Formula, Space group, System, Method, Remark, Calculated energy band gap [eV], measured
TlCuTe₂ (thallium copper telluride), "I4̄2d, tetragonal", -, r²SCAN+rVV10, -, 0.00, TlCuTe2 (phase not stated): band gap = 0.9 eV
Gd₂KCl₄F₃, "Cmmm, orthorhombic", -, r2SCAN, -, 3.78, -
K₃HoS₃ (potassium holmium sulfide), "C2/m, monoclinic", -, r2SCAN, 4f levels left out, 2.87, -
RbAs, P21/c, start: r²SCAN, GW (G0W0 from r²SCAN), -, 1.69, -
LaUSe5, Pmmn, -, r2SCAN, -, 0.00, -
In₁₇Mo₄S₃₂ (indium molybdenum sulfide), "R3m, rhombohedral", -, r2SCAN, -, 0.46, -
CsGdZnTe₃ (cesium gadolinium zinc telluride), "Cmcm, orthorhombic", -, HSE06, -, 1.98, "band gap = 2.13 eV (single crystal, single-crystal optical absorption)"
Cs₄CrS₅ (cesium chromium sulfide), "Cc, monoclinic", -, PBE, -, 0.72, -
HfCl₃ (hafnium chloride), "Pmmn, orthorhombic", -, HSE06, -, 0.79, -
Rb₂HfF₆ (rubidium hafnium fluoride), "Fm3̄m, cubic", -, HSE06, -, 9.35, -
Al₃RbTeO₈, "R3̄m, rhombohedral", -, r²SCAN+rVV10, -, 3.26, -
CsNaCd₂Te₃ (cesium sodium cadmium telluride), "P222₁, orthorhombic", -, HSE06, -, 1.87, -
ZnP₂O₆, "I4̄2m, tetragonal", -, PBE, -, 4.98, -
YFe4Ge2, P42/mnm, -, r2SCAN, -, 0.00, -
Si2ON2, Imm2, -, r²SCAN+rVV10, -, 5.51, -
Cs₂NiSb₂ (cesium nickel antimonide), "P3₁21, trigonal", -, HSE06, -, 0.34, -
KSbSe₂, "Pm, monoclinic", -, HSE06, -, 0.72, -
Ra₂SrMoO₆ (radium strontium molybdenum oxide), "R3̄, rhombohedral", -, HSE06, -, 3.61, -
RbYbBr3, Pnma, -, HSE06, -, 3.06, -
Rb₂AgNbS₄ (rubidium silver niobium sulfide), "I4̄, tetragonal", -, r²SCAN+rVV10, -, 1.41, -
Cs-Au-Sn compound Cs₂AuSn, "P4̄m2, tetragonal", -, HSE06, -, 1.44, -
Li₂CN₂, "P4₂/mnm, tetragonal", -, r2SCAN, -, 5.40, -
TeI₆, "P1̄, triclinic", -, r²SCAN+rVV10, -, 1.14, -
Cs2LiLuF6, Fm-3m, -, r²SCAN+rVV10, -, 7.70, -
LiAu₃S₂ (lithium gold sulfide), "R3̄m, rhombohedral", -, r²SCAN+rVV10, -, 2.47, -
NO₃Br, "P2₁2₁2₁, orthorhombic", -, r²SCAN+D4, -, 2.52, -
alpha-TeO₂, "P4₁2₁2, tetragonal", -, r²SCAN+D4, -, 3.45, "band gap = 3.58 eV (powder, 295 K, diffuse reflectance)"
Ca₁₆Pd₃SnO₂₄ (calcium palladium tin oxide), "P1̄, triclinic", -, r2SCAN, -, 2.32, -
Rb₂PdI₅ (rubidium palladium iodide), "C2/m, monoclinic", -, HSE06, -, 0.70, -
LiNaGeO₃, "C2/m, monoclinic", -, r2SCAN, -, 4.70, -
FeBaO₂F, "P4/mmm, tetragonal", -, HSE06, -, 2.90, -
K-Pt-Ga compound KPt₂Ga₃, "R3̄m, rhombohedral", -, HSE06+D3, -, 0.00, -